Relaxed structures from a DFT study of Mo on Zn's site in ZnS (F-43m)

They can include metastable forms and reference structures, such as a clean host or a free molecule. Learned potentials proposed many of the starting structures, and made any amorphous part.

A periodic cell (MoS27Zn26, charge -1, net moment 1 μB), relaxed in DD-RSH-CAM:
54
Lattice="-8.0852 0 8.0852 0 8.0852 8.0852 -8.0852 8.0852 0" pbc="T T T"
Zn -5.374 8.065 2.714
S -4.039 4.033 4.047
S -9.426 9.425 4.042
S -6.731 6.715 4.057
Zn -10.782 5.398 5.389
Zn -5.397 5.368 5.407
Zn -8.079 8.084 5.383
Zn -2.725 8.051 5.357
Zn -10.779 10.768 5.392
S -6.736 4.006 6.747
S -9.422 6.733 6.749
S -4.043 6.711 6.743
S -12.13 9.427 6.743
S -6.738 9.429 6.746
S -9.439 12.121 6.731
Mo -8.136 0.16 8.036
Zn -8.082 5.366 8.087
Zn -10.79 8.084 8.091
Zn -5.375 8.084 8.083
Zn -13.467 10.762 8.135
Zn -8.083 10.802 8.087
Zn -10.739 13.504 8.118
S -9.423 4.006 9.433
S -12.116 6.715 9.44
S -6.741 6.735 9.428
S -9.426 9.429 9.43
S -4.032 9.422 9.435
S -12.112 12.141 9.435
S -6.724 12.116 9.446
S -9.389 14.854 9.407
S -14.761 9.421 9.501
Zn -8.097 13.508 10.748
Zn -10.765 5.367 10.77
Zn -8.087 8.085 10.792
Zn -16.124 10.766 10.794
Zn -10.779 10.786 10.784
Zn -5.383 10.765 10.784
Zn -13.47 13.481 10.783
Zn -10.75 16.132 10.763
S -9.428 6.711 12.122
S -12.132 9.442 12.123
S -6.733 9.422 12.134
S -14.816 12.143 12.144
S -9.436 12.156 12.107
S -12.128 14.831 12.13
Zn -8.107 10.791 13.444
Zn -13.47 10.785 13.477
Zn -16.141 13.503 13.513
Zn -13.496 16.133 13.505
S -9.556 9.498 14.693
S -12.15 12.158 14.822
S -14.855 14.856 14.862
Zn -10.808 10.791 16.142
Zn -13.512 13.512 16.157

A periodic cell (MoS27Zn26, charge -1, net moment 5 μB), relaxed in DD-RSH-CAM with forces of up to 0.13 eV/Å left:
54
Lattice="-8.0852 0 8.0852 0 8.0852 8.0852 -8.0852 8.0852 0" pbc="T T T"
Zn -5.374 8.067 2.713
Zn -8.076 10.77 2.704
S -4.041 4.037 4.042
S -6.726 6.718 4.057
S -9.437 9.424 4.056
Zn -5.394 5.373 5.407
Zn -8.078 8.082 5.387
Zn -2.722 8.066 5.362
Zn -10.777 10.779 5.397
S -6.744 4.027 6.749
S -9.433 6.735 6.737
S -4.048 6.726 6.738
S -12.118 9.42 6.735
S -6.732 9.43 6.736
S -9.427 12.12 6.74
Mo -8.117 0.182 8.057
Zn -8.086 5.388 8.085
Zn -10.783 8.082 8.092
Zn -5.385 8.086 8.085
Zn -13.467 10.771 8.094
Zn -8.08 10.784 8.089
Zn -2.704 10.781 8.081
Zn -10.767 13.483 8.099
S -9.422 4.026 9.428
S -12.117 6.72 9.442
S -6.735 6.733 9.434
S -9.433 9.431 9.438
S -4.041 9.423 9.438
S -12.122 12.131 9.435
S -6.733 12.122 9.439
S -9.465 14.774 9.468
S -14.704 9.51 9.551
Zn -10.766 5.375 10.772
Zn -8.086 8.085 10.785
Zn -10.787 10.792 10.791
Zn -5.39 10.773 10.778
Zn -13.466 13.473 10.791
Zn -8.092 13.49 10.77
Zn -10.761 16.152 10.768
S -9.433 6.724 12.121
S -12.135 9.434 12.121
S -6.732 9.424 12.125
S -14.822 12.131 12.134
S -9.428 12.139 12.116
S -12.124 14.827 12.131
Zn -13.464 10.792 13.468
Zn -8.088 10.781 13.464
Zn -16.155 13.485 13.487
Zn -10.787 13.469 13.468
Zn -13.49 16.151 13.492
S -9.583 9.541 14.671
S -12.139 12.139 14.827
S -14.789 14.776 14.791
Zn -13.488 13.489 16.162

A periodic cell (MoS27Zn26, charge -2, net moment 4 μB), relaxed in DD-RSH-CAM:
54
Lattice="-8.0852 0 8.0852 0 8.0852 8.0852 -8.0852 8.0852 0" pbc="T T T"
Zn -2.761 2.754 0.012
Zn -5.412 2.747 2.681
Zn -0.026 2.759 2.75
Zn -5.332 8.06 2.759
S -4.04 4.083 4.024
S -6.756 6.747 4.025
S -9.458 9.462 4.056
Zn -2.777 8.059 5.315
Zn -2.697 2.751 5.399
Zn -5.382 5.46 5.37
Zn -8.085 8.109 5.375
Zn -7.716 2.251 5.87
S -6.719 4.233 6.721
S -4.038 6.749 6.745
S -9.452 6.766 6.719
S -12.087 9.404 6.653
S -6.731 9.463 6.719
S -9.423 12.175 6.73
Zn -5.894 2.235 7.689
Mo -8.004 0.435 7.992
Zn -8.085 5.457 8.076
Zn -10.781 8.133 8.071
Zn -5.388 8.109 8.073
Zn -8.088 10.814 8.074
Zn -10.801 13.481 8.162
S -12.184 12.037 9.307
S -9.426 4.068 9.413
S -12.118 6.756 9.415
S -6.729 6.767 9.444
S -9.436 9.464 9.424
S -4.063 9.457 9.448
S -6.744 12.176 9.413
S -9.38 14.872 9.372
S -14.717 9.521 9.737
Zn -10.766 5.413 10.749
Zn -2.645 8.085 10.722
Zn -13.413 13.41 10.678
Zn -8.084 8.134 10.769
Zn -10.774 10.928 10.768
Zn -8.175 13.477 10.793
S -12.046 14.752 12.04
S -9.431 6.755 12.101
S -6.665 9.404 12.076
S -12.116 9.491 12.101
S -14.819 12.198 12.136
S -9.307 12.026 12.185
Zn -13.462 10.824 13.448
Zn -10.686 13.406 13.403
Zn -13.401 16.095 13.388
Zn -8.064 5.454 13.493
S -9.749 9.512 14.705
S -12.147 12.195 14.806
S -14.786 14.856 14.772
Zn -13.507 13.536 16.132

A periodic cell (MoS27Zn26, charge -3, net moment 3 μB), relaxed in DD-RSH-CAM:
54
Lattice="-8.0852 0 8.0852 0 8.0852 8.0852 -8.0852 8.0852 0" pbc="T T T"
Zn -2.023 2.094 0.616
Zn -5.425 2.756 2.669
Zn -10.735 8.051 2.687
Zn -5.369 8.067 2.725
S -4.061 4.086 4.037
S -6.764 6.75 4.033
S -9.458 9.468 4.083
Zn -2.805 8.011 5.245
Zn -2.717 2.744 5.408
Zn -5.398 5.463 5.389
Zn -8.085 8.12 5.392
Zn -7.865 2.375 5.712
S -6.743 4.237 6.728
S -4.029 6.737 6.747
S -9.454 6.781 6.729
S -12.125 9.406 6.664
S -6.719 9.456 6.736
S -9.437 12.166 6.741
Zn -6.052 2.135 7.559
Mo -8.188 0.531 7.956
Zn -8.082 5.485 8.096
Zn -10.81 8.126 8.079
Zn -5.356 8.119 8.083
Zn -8.086 10.804 8.081
Zn -10.81 13.464 8.189
S -12.194 12.04 9.336
S -12.161 6.752 9.403
S -9.448 9.457 9.428
S -6.751 12.186 9.403
S -9.4 14.866 9.375
S -9.381 4.185 9.499
S -6.698 6.773 9.455
S -4.091 9.42 9.52
S -14.753 9.471 9.669
Zn -10.815 5.436 10.75
Zn -13.407 13.41 10.724
Zn -8.08 2.744 10.821
Zn -8.092 8.114 10.762
Zn -10.793 10.91 10.783
Zn -8.173 13.491 10.775
S -9.425 6.723 12.095
S -6.684 9.404 12.064
S -12.168 9.484 12.078
S -12.051 14.723 12.12
S -9.325 12.057 12.174
S -14.782 12.167 12.182
Zn -13.448 16.081 13.403
Zn -13.37 10.866 13.545
Zn -10.74 13.334 13.517
Zn -16.134 13.527 13.504
S -9.821 9.554 14.503
S -14.842 14.886 14.826
S -12.026 12.074 14.957
Zn -13.468 13.479 16.04

A periodic cell (MoS27Zn26, charge -4, net moment 2 μB), relaxed in DD-RSH-CAM with forces of up to 0.16 eV/Å left:
54
Lattice="-8.0852 0 8.0852 0 8.0852 8.0852 -8.0852 8.0852 0" pbc="T T T"
Zn -2.043 2.157 0.508
Zn -0.262 2.334 2.212
Zn -5.407 2.773 2.68
Zn -5.273 7.96 2.806
S -4.042 4.113 4.043
S -6.769 6.736 4.054
S -9.479 9.454 4.079
Zn -2.801 7.977 5.289
Zn -2.67 2.774 5.401
Zn -5.39 5.466 5.41
Zn -8.099 8.137 5.38
Zn -7.768 2.276 5.926
S -9.489 6.803 6.692
S -12.088 9.439 6.651
S -6.726 9.47 6.725
S -6.721 4.286 6.764
S -4.034 6.736 6.786
S -9.411 12.2 6.751
Zn -5.993 2.167 7.619
Mo -8.068 0.525 8.09
Zn -8.092 5.552 8.074
Zn -10.817 8.142 8.078
Zn -5.357 8.153 8.09
Zn -8.088 10.811 8.085
Zn -10.749 13.515 8.229
S -9.441 4.294 9.413
S -12.14 6.721 9.379
S -9.459 9.475 9.441
S -12.153 12.092 9.357
S -6.761 12.195 9.42
S -9.375 14.944 9.412
S -6.702 6.814 9.462
S -4.065 9.441 9.515
S -14.49 9.42 9.698
Zn -13.494 13.361 10.738
Zn -10.781 5.468 10.763
Zn -8.088 8.148 10.785
Zn -10.799 10.924 10.815
Zn -8.214 13.494 10.791
Zn -10.793 16.104 10.828
S -14.93 12.058 12.033
S -9.404 6.74 12.117
S -12.126 9.472 12.128
S -6.697 9.456 12.085
S -12.137 14.717 12.128
S -9.336 12.063 12.208
Zn -13.469 10.909 13.433
Zn -13.473 16.118 13.436
Zn -10.784 13.341 13.5
Zn -16.052 13.493 13.458
S -9.747 9.422 14.579
S -14.876 14.928 14.837
S -12.106 12.065 14.896
Zn -13.505 13.495 16.02

A periodic cell (MoS27Zn26), relaxed in DD-RSH-CAM:
54
Lattice="-8.0852 0 8.0852 0 8.0852 8.0852 -8.0852 8.0852 0" pbc="T T T"
Zn -5.38 5.382 0.003
Zn -2.704 0.004 2.703
Zn -5.387 2.695 2.701
Zn -8.079 5.38 2.706
S -4.04 4.043 4.044
S -6.734 6.738 4.043
S -9.428 9.432 4.04
Zn -5.379 0.003 5.381
Zn -8.085 2.71 5.38
Zn -2.698 2.692 5.386
Zn -10.777 5.4 5.395
Zn -5.393 5.391 5.39
Zn -0.003 5.386 5.385
Zn -8.085 8.091 5.388
Zn -5.397 10.783 5.396
S -6.738 4.04 6.741
S -9.429 6.741 6.743
S -4.044 6.735 6.734
S -12.13 9.433 6.743
S -6.74 9.43 6.742
S -9.437 12.121 6.733
Zn -10.788 2.706 8.084
Zn -5.383 2.708 8.091
Zn -8.085 5.393 8.086
Zn -2.7 5.388 8.082
Zn -10.783 8.091 8.086
Zn -5.387 8.09 8.084
Zn -8.085 10.789 8.084
Mo -8.089 16.152 8.084
S -9.431 4.04 9.432
S -12.127 6.736 9.435
S -6.739 6.742 9.431
S -14.815 9.435 9.44
S -9.429 9.431 9.43
S -4.043 9.433 9.432
S -12.122 12.132 9.436
S -6.731 12.12 9.437
S -9.441 14.81 9.451
Zn -8.081 2.707 10.786
Zn -10.779 5.392 10.778
Zn -5.395 5.398 10.775
Zn -13.462 8.09 10.793
Zn -8.087 8.09 10.783
Zn -10.775 10.782 10.774
S -9.435 6.736 12.129
S -12.125 9.447 12.131
S -6.739 9.43 12.13
S -14.819 12.131 12.131
S -9.441 12.129 12.127
S -12.127 14.818 12.126
Zn -10.79 8.088 13.466
S -9.439 9.444 14.812
S -12.128 12.127 14.818
S -14.807 14.813 14.813

A periodic cell (MoS27Zn26, net moment 2 μB), relaxed in DD-RSH-CAM with forces of up to 0.12 eV/Å left:
54
Lattice="-8.0852 0 8.0852 0 8.0852 8.0852 -8.0852 8.0852 0" pbc="T T T"
Zn -5.41 5.409 0.001
Zn -8.084 5.41 2.68
Zn -2.685 5.35 2.684
Zn -8.067 10.787 2.725
Zn -5.324 8.017 2.763
S -4.039 4.017 4.048
S -9.431 9.424 4.041
S -6.739 6.711 4.07
Zn -2.765 8.018 5.317
Zn -10.779 5.409 5.389
Zn -5.398 5.352 5.405
Zn -8.085 8.088 5.394
Zn -10.771 10.776 5.4
Zn -5.396 10.785 5.397
S -6.746 3.999 6.749
S -9.424 6.732 6.748
S -4.059 6.71 6.742
S -12.13 9.426 6.739
S -6.737 9.426 6.743
S -9.426 12.13 6.745
Mo -8.094 0.222 8.072
Zn -8.083 5.379 8.086
Zn -10.779 8.088 8.086
Zn -5.386 8.087 8.086
Zn -13.449 10.783 8.109
Zn -8.083 10.784 8.087
Zn -2.734 10.793 8.065
Zn -10.759 13.493 8.092
S -9.423 3.999 9.421
S -12.103 6.71 9.431
S -6.743 6.736 9.427
S -9.428 9.426 9.432
S -4.037 9.424 9.437
S -12.116 12.144 9.44
S -6.741 12.129 9.432
S -9.38 14.861 9.388
S -14.696 9.427 9.566
Zn -5.39 5.406 10.778
Zn -8.084 8.087 10.782
Zn -10.773 10.785 10.775
Zn -5.391 10.779 10.775
Zn -10.763 16.151 10.768
S -9.43 6.709 12.106
S -6.731 9.426 12.129
S -12.13 9.46 12.125
S -14.813 12.146 12.139
S -9.44 12.151 12.114
S -12.13 14.839 12.128
Zn -8.1 10.792 13.437
Zn -16.168 13.491 13.491
Zn -13.49 16.153 13.492
S -9.577 9.454 14.676
S -12.143 12.154 14.813
S -14.87 14.857 14.87

A periodic cell (MoS27Zn26, net moment 4 μB), relaxed in DD-RSH-CAM with forces of up to 0.14 eV/Å left:
54
Lattice="-8.0852 0 8.0852 0 8.0852 8.0852 -8.0852 8.0852 0" pbc="T T T"
Zn -5.38 5.367 0.025
Zn -0.014 2.741 2.731
Zn -8.05 5.376 2.707
Zn -2.708 5.387 2.701
Zn -10.764 8.083 2.684
Zn -5.381 8.091 2.71
S -4.046 4.026 4.049
S -9.433 9.427 4.045
S -6.726 6.736 4.052
Zn -8.086 2.741 5.359
Zn -10.778 5.401 5.39
Zn -5.384 5.386 5.395
Zn -0.035 5.359 5.366
Zn -8.08 8.086 5.39
Zn -10.798 10.757 5.398
S -6.737 4.045 6.742
S -9.429 6.739 6.74
S -4.037 6.739 6.732
S -6.731 9.429 6.734
S -9.441 12.098 6.736
S -12.151 9.415 6.752
Mo -8.056 0.025 8.058
Zn -10.805 2.736 8.087
Zn -5.371 2.732 8.098
Zn -8.086 5.394 8.088
Zn -2.694 5.383 8.062
Zn -10.783 8.081 8.09
Zn -5.385 8.087 8.08
Zn -8.084 10.77 8.085
S -9.438 4.05 9.437
S -12.133 6.736 9.442
S -6.735 6.74 9.429
S -9.434 9.424 9.434
S -4.032 9.426 9.431
S -12.109 12.146 9.439
S -6.732 12.098 9.441
S -9.414 14.768 9.436
S -14.763 9.528 9.529
Zn -5.388 5.401 10.777
Zn -8.089 8.082 10.779
Zn -10.778 10.782 10.778
Zn -5.388 10.757 10.792
S -9.444 6.735 12.124
S -12.124 9.444 12.124
S -6.746 9.418 12.142
S -14.807 12.141 12.135
S -9.441 12.148 12.11
S -12.12 14.83 12.121
Zn -10.789 8.093 13.46
Zn -13.47 10.783 13.471
Zn -13.488 16.145 13.483
S -9.51 9.532 14.744
S -12.136 12.143 14.811
S -14.817 14.717 14.797

A periodic cell (MoS27Zn26, charge -1, net moment 3 μB), relaxed in DD-RSH-CAM:
54
Lattice="-8.0852 0 8.0852 0 8.0852 8.0852 -8.0852 8.0852 0" pbc="T T T"
Zn -2.714 2.706 0.013
Zn -0.022 2.711 2.72
Zn -2.699 5.387 2.696
Zn -5.34 8.043 2.742
S -4.046 4.026 4.046
S -6.739 6.709 4.042
S -9.44 9.412 4.04
Zn -2.732 8.047 5.349
Zn -5.397 5.379 5.398
Zn -8.078 8.079 5.38
Zn -10.789 10.747 5.388
Zn -8.069 13.477 5.43
S -6.743 4.039 6.743
S -9.434 6.731 6.731
S -4.039 6.71 6.74
S -12.129 9.402 6.73
S -6.728 9.424 6.729
S -9.439 12.092 6.732
Mo -8.064 0.385 8.097
Zn -8.083 5.395 8.083
Zn -10.786 8.076 8.086
Zn -5.379 8.079 8.078
Zn -13.481 10.752 8.069
Zn -8.087 10.764 8.086
Zn -10.739 13.479 8.098
Zn -5.432 13.478 8.066
S -9.434 4.051 9.433
S -12.132 6.713 9.427
S -6.731 6.731 9.434
S -9.442 9.42 9.441
S -4.038 9.413 9.439
S -12.117 12.132 9.413
S -6.734 12.095 9.438
S -9.371 14.838 9.368
S -14.655 9.547 9.648
Zn -8.1 13.482 10.737
Zn -10.728 16.129 10.727
Zn -8.089 8.075 10.785
Zn -5.39 10.749 10.787
Zn -10.786 10.799 10.785
Zn -13.458 13.468 10.785
S -9.429 6.712 12.131
S -12.122 9.445 12.131
S -6.731 9.403 12.127
S -9.413 12.132 12.116
S -14.825 12.15 12.144
S -12.119 14.832 12.118
Zn -13.468 10.799 13.468
Zn -8.07 10.753 13.479
Zn -10.786 13.468 13.456
Zn -13.531 16.12 13.527
S -9.621 9.533 14.67
S -12.14 12.148 14.825
S -14.859 14.804 14.855

A periodic cell (MoS27Zn26, charge -1, net moment 5 μB), relaxed in DD-RSH-CAM with forces of up to 0.11 eV/Å left:
54
Lattice="-8.0852 0 8.0852 0 8.0852 8.0852 -8.0852 8.0852 0" pbc="T T T"
Zn -2.691 5.367 2.69
Zn -5.347 8.044 2.741
Zn -8.088 10.778 2.708
S -4.047 4.019 4.046
S -6.736 6.708 4.049
S -9.44 9.415 4.046
Zn -5.4 5.369 5.401
Zn -2.734 8.047 5.353
Zn -8.081 8.077 5.381
Zn -10.776 10.766 5.397
S -6.743 4.026 6.745
S -9.439 6.727 6.732
S -4.047 6.709 6.737
S -12.128 9.414 6.731
S -6.729 9.424 6.729
S -9.432 12.118 6.742
Mo -8.063 0.332 8.08
Zn -8.085 5.389 8.084
Zn -10.79 8.076 8.089
Zn -5.381 8.078 8.079
Zn -13.473 10.767 8.086
Zn -8.085 10.773 8.084
Zn -2.705 10.777 8.085
Zn -10.751 13.491 8.107
S -9.427 4.031 9.429
S -12.122 6.708 9.437
S -6.732 6.727 9.438
S -9.438 9.422 9.437
S -4.044 9.415 9.439
S -12.113 12.137 9.417
S -6.742 12.118 9.431
S -9.438 14.803 9.441
S -14.635 9.548 9.63
Zn -8.091 8.076 10.788
Zn -10.787 10.797 10.786
Zn -5.398 10.765 10.772
Zn -13.458 13.464 10.788
Zn -8.107 13.49 10.752
Zn -10.755 16.138 10.754
S -9.436 6.708 12.123
S -12.124 9.441 12.132
S -6.731 9.415 12.126
S -14.833 12.145 12.141
S -9.418 12.135 12.115
S -12.126 14.835 12.126
Zn -13.467 10.8 13.467
Zn -8.086 10.768 13.472
Zn -16.155 13.49 13.503
Zn -10.79 13.463 13.456
Zn -13.497 16.136 13.494
S -9.613 9.54 14.647
S -12.138 12.143 14.834
S -14.814 14.801 14.814
Zn -13.503 13.489 16.154

A periodic cell (MoS27Zn26, charge +1, net moment 3 μB), relaxed in DD-RSH-CAM with forces of up to 0.16 eV/Å left:
54
Lattice="-8.0852 0 8.0852 0 8.0852 8.0852 -8.0852 8.0852 0" pbc="T T T"
Zn -2.715 2.721 0.033
Zn -5.349 5.358 0.031
Zn -2.719 0.03 2.721
Zn -5.39 2.702 2.696
Zn -0.031 2.723 2.72
Zn -8.062 5.365 2.73
Zn -2.699 5.399 2.701
Zn -5.369 8.07 2.719
S -4.042 4.042 4.044
S -6.741 6.746 4.043
S -9.43 9.426 4.047
Zn -5.365 0.032 5.364
Zn -8.055 2.72 5.37
Zn -2.694 2.703 5.39
Zn -10.77 5.4 5.4
Zn -5.386 5.399 5.383
Zn -0.026 5.366 5.357
Zn -8.086 8.091 5.402
Zn -2.717 8.07 5.369
Zn -5.399 10.775 5.401
S -6.738 4.054 6.736
S -9.432 6.739 6.739
S -4.045 6.746 6.738
S -12.124 9.428 6.739
S -6.739 9.432 6.741
S -9.429 12.128 6.741
Zn -5.372 2.721 8.054
Zn -8.085 5.407 8.085
Zn -2.731 5.367 8.06
Zn -10.77 8.091 8.084
Zn -5.4 8.091 8.085
Zn -8.086 10.779 8.085
Mo -8.074 16.139 8.081
S -9.431 4.053 9.435
S -12.124 6.747 9.434
S -6.737 6.739 9.432
S -14.847 9.433 9.408
S -9.43 9.432 9.43
S -4.046 9.427 9.434
S -12.133 12.12 9.438
S -6.742 12.126 9.432
S -9.425 14.814 9.42
Zn -5.399 5.401 10.77
Zn -8.085 8.091 10.768
Zn -10.772 10.776 10.769
S -9.429 6.747 12.128
S -12.126 9.444 12.129
S -6.739 9.427 12.124
S -14.813 12.122 12.126
S -9.442 12.118 12.133
S -12.127 14.814 12.129
S -12.12 12.119 14.815
S -14.818 14.804 14.835
S -9.41 9.431 14.853

A periodic cell (MoS27Zn26, charge +1, net moment 3 μB), relaxed in HSE06 with forces of up to 0.11 eV/Å left:
54
Lattice="-8.0852 0 8.0852 0 8.0852 8.0852 -8.0852 8.0852 0" pbc="T T T"
Zn -2.687 2.697 0.021
Zn -2.7 0.032 2.707
Zn -8.05 5.366 2.726
Zn -2.746 5.395 2.671
Zn -0.066 2.772 2.768
Zn -5.344 8.078 2.769
S -4.059 4.037 4.043
S -6.741 6.744 4.055
S -9.445 9.43 4.061
Zn -0.09 5.321 5.307
Zn -8.044 2.717 5.367
Zn -2.74 2.683 5.397
Zn -10.765 5.4 5.395
Zn -5.394 5.394 5.392
Zn -2.702 8.05 5.367
Zn -8.092 8.096 5.406
Zn -5.393 10.774 5.397
S -6.743 4.048 6.749
S -9.439 6.742 6.745
S -4.04 6.735 6.734
S -12.17 9.414 6.749
S -6.732 9.427 6.74
S -9.451 12.1 6.732
Zn -2.703 5.381 8.047
Zn -5.363 2.754 8.081
Zn -8.091 5.412 8.09
Mo -16.022 8.09 8.125
Zn -10.793 8.09 8.084
Zn -5.39 8.088 8.082
Zn -8.094 10.766 8.077
Zn -5.38 13.439 8.071
S -9.444 4.054 9.43
S -12.174 6.745 9.414
S -6.73 6.737 9.43
S -9.44 9.422 9.426
S -4.035 9.427 9.428
S -12.1 12.144 9.439
S -6.746 12.121 9.417
S -9.406 14.834 9.408
S -14.763 9.541 9.573
Zn -5.392 5.403 10.769
Zn -8.093 8.081 10.76
Zn -10.767 10.779 10.772
Zn -5.391 10.784 10.768
S -9.459 6.726 12.088
S -6.742 9.423 12.108
S -14.802 12.132 12.133
S -9.428 12.118 12.133
S -12.109 14.818 12.119
S -12.093 9.449 12.152
Zn -5.38 8.095 13.427
S -14.87 14.746 14.722
S -9.385 9.371 14.834
S -12.102 12.107 14.815

A periodic cell (MoS27Zn26, charge +1, net moment 3 μB), relaxed in DD-RSH-CAM:
54
Lattice="-8.0852 0 8.0852 0 8.0852 8.0852 -8.0852 8.0852 0" pbc="T T T"
Zn -2.682 2.695 0.023
Zn -2.693 0.031 2.701
Zn -8.048 5.367 2.723
Zn -2.756 5.401 2.669
Zn -0.079 2.781 2.776
Zn -5.352 8.09 2.767
S -4.062 4.037 4.042
S -6.741 6.747 4.053
S -9.45 9.432 4.066
Zn -0.1 5.309 5.299
Zn -8.044 2.716 5.37
Zn -2.75 2.676 5.401
Zn -10.764 5.398 5.395
Zn -5.392 5.396 5.393
Zn -8.092 8.094 5.407
Zn -2.69 8.054 5.378
Zn -5.391 10.773 5.399
S -6.743 4.052 6.749
S -9.441 6.744 6.746
S -4.037 6.738 6.736
S -6.732 9.428 6.74
S -9.456 12.093 6.732
S -12.182 9.411 6.753
Zn -2.695 5.383 8.048
Zn -5.364 2.758 8.087
Zn -8.091 5.412 8.09
Mo -15.998 8.083 8.117
Zn -10.796 8.088 8.084
Zn -5.39 8.086 8.082
Zn -8.094 10.763 8.078
Zn -5.38 13.431 8.066
S -9.451 4.064 9.432
S -6.73 6.738 9.43
S -12.188 6.751 9.41
S -9.442 9.421 9.424
S -4.034 9.427 9.426
S -12.096 12.148 9.441
S -6.746 12.119 9.417
S -9.391 14.842 9.4
S -14.787 9.555 9.572
Zn -5.39 5.403 10.769
Zn -8.093 8.08 10.759
Zn -10.764 10.778 10.774
Zn -5.391 10.779 10.768
S -9.462 6.728 12.086
S -6.744 9.421 12.11
S -14.798 12.132 12.133
S -9.424 12.12 12.132
S -12.103 14.818 12.114
S -12.089 9.448 12.156
Zn -5.381 8.085 13.424
S -14.872 14.727 14.71
S -12.097 12.104 14.815
S -9.368 9.374 14.852
